First-principles data

crystal	space group	case	functional	remark	calculated band gap [eV]	experiment
rock-salt ytterbium(II) sulfide	Fm-3m, cubic	-	PW91	-	0.00	band gap 1.1 eV
triclinic SnGeSi2O8	P1, triclinic	-3% (001) biaxial strain	HSE06@PBE	-	5.06	-
Cd5S2Se3	C2/m	+2.25% shear strain between [100] and [010]	r²SCAN	doubtful: the gap is so narrow that the bands may be crossed or inverted	0.07	-
tetragonal Pt6AgIn	P4/mmm, tetragonal	+2% (110) biaxial strain	SCAN	-	0.00	-
rhombohedral CrFe3O6	R3, rhombohedral	-1% (0001) biaxial strain	PBE	-	0.36	-
hexagonal CaSrPt2O6	P-6m2, hexagonal	-	HSE06@PBE	-	3.19	-
orthorhombic GaAlN2	Pmn2_1, orthorhombic	-	PBE0@PBE	-	4.69	-
MgZnS2	P-4m2	-	HSE06@PBE	-	3.78	-
Cs4P2S5	Cm	on the lattice of Cs4V2S5	LDA	-	1.81	-
cubic Co3RhAl4	Im-3m, cubic	-	PBEsol	-	0.00	-
monoclinic iron arsenide sulfide	P2_1/c, monoclinic	under biaxial strain of -4.5% in the (100) plane, other dimensions fixed	HSEsol	doubtful	1.41	unstrained FeAsS (P21/c): band gap 0.78 eV
MoW3Se8	-	2D sheet, ε_biax = +2% in plane	HSE06@PBE	-	1.72	-
orthorhombic GaB3N3P	Pmm2, orthorhombic	-	PBE0@PBE	-	3.02	-
La3Al	P63/mmc	on the lattice of Ce3Al	PBEsol	-	0.00	unstrained La3Al (Pm-3m): band gap 0 eV (a metal, no gap)
antifluorite dilithium sulfide	Fm-3m, cubic	-1% (001) biaxial strain	HSE06@PBE	-	4.26	-
W2MoS4Se2	-	2D sheet, ε_biax = +2% in plane	HSE06@PBE	-	2.02	-
tetragonal Pb2MgMoO6	I4/m, tetragonal	-	HSE06@PBE	-	2.99	-
tetragonal BaCaHf2O6	P4/mmm, tetragonal	constrained to the BaSrHf2O6 lattice	revPBE	-	3.66	-
CdZnSSe	P3m1	-0.75% biaxial strain in the (0001) plane	PBEsol+D3(BJ)	-	0.66	Cd0.5Zn0.5S0.5Se0.5 (wurtzite, P63mc): band gap 2.45 eV (film, 300 K, optical transmission)
trigonal TiTaC	P3m1, trigonal	-	WC	-	0.00	-
orthorhombic digallium tetrachloride	Pnna, orthorhombic	-1.5% (001) biaxial strain	HSE06@PBE	-	4.47	-
HfSSe	P3m1	+0.5% biaxial strain in the (0001) plane	HSE06	-	1.32	-
demicheleite-(Cl) (BiSCl)	Pnma	+1.5% uniaxial strain along [001]	HSE06@PBE	-	2.46	unstrained BiSCl (Pnma): band gap 1.9 eV (powder)
tetragonal hafnium zirconate	P-4m2, tetragonal	pressure: 16 GPa	GW (G0W0@PBE)	-	5.82	-
orthorhombic HfTi3O8	C222, orthorhombic	-	HSE06	-	3.73	-
CaF2-type nickel disilicide	-	under biaxial strain of +2.4% in the (001) plane, other dimensions fixed	LDA	-	0.00	-
orthorhombic La2YNbO7	Ama2, orthorhombic	-	LDA	-	2.93	-
SiGe	P3m1	-	GW (G0W0@LDA)	-	0.69	Si0.5Ge0.5 (alloy, amorphous): optical gap 1.45 eV (film, hydrogenated a-Si,Ge:H, about 50 at.% Ge, glow discharge, Tauc plot)
RuNiAl2	P4/mmm	+1.6% biaxial strain in the (001) plane	PBEsol	-	0.00	-
orthorhombic Mg2Cd3ZnTe6	C222, orthorhombic	uniaxial [100] strain of +1%	HSE06@PBE	-	1.97	-
YScInN3	Imm2	-	PBE	-	1.17	-
cubic thallous iodide	Fm-3m, cubic	-	GW (G0W0@PBE)	-	3.32	TlI (Cmcm): band gap 2.8 eV